DFT results

[r2SCAN meta-GGA] YAl2 [Fd-3m], at 0.5 GPa (remark: without LO-TO splitting): top optical phonon = 396 cm-1
[PET-MAD-S 1.6 (machine-learned potential)] B20 NiSi [P2_13] (remark: without LO-TO splitting): top optical phonon = 384 cm-1; vs lab value: NiSi (Pnma): highest zone-centre phonon = 398 cm⁻¹ (film, Raman scattering at room temperature)